Compound & Symmetry & System & Functional & Remark & Result & experimental value \\
\hline
Au$_{2}$Al$_{2}$S$_{3}$Te & C2 & - & DFT (r2SCAN) & doubtful: two programs disagree under PBEsol & calculated E$_{g}$ (direct) 1.954 eV & - \\
C$_{16}$H$_{11}$ClO & P1 & (001) biaxial strain, ε = -0.5% & HSE06+D3(BJ) & - & calculated E$_{g}$ (direct) 3.046 eV; hole conductivity effective mass (directional harmonic mean) 2.519 m_0 & - \\
α-germanium monoselenide & Pnma & (001) biaxial strain, ε = -1.5% & PBEsol0 & - & calculated E$_{g}$ (direct) 2.051 eV & unstrained GeSe (orthorhombic layered, Pnma): smallest direct gap = 1.21 eV (300 K, photoreflectance) \\
Sc$_{2}$Se$_{2}$Te & Immm & (001) plane strained biaxially by +1%, remaining dimensions unchanged & mBJ & - & calculated E$_{g}$ (direct) 1.639 eV & - \\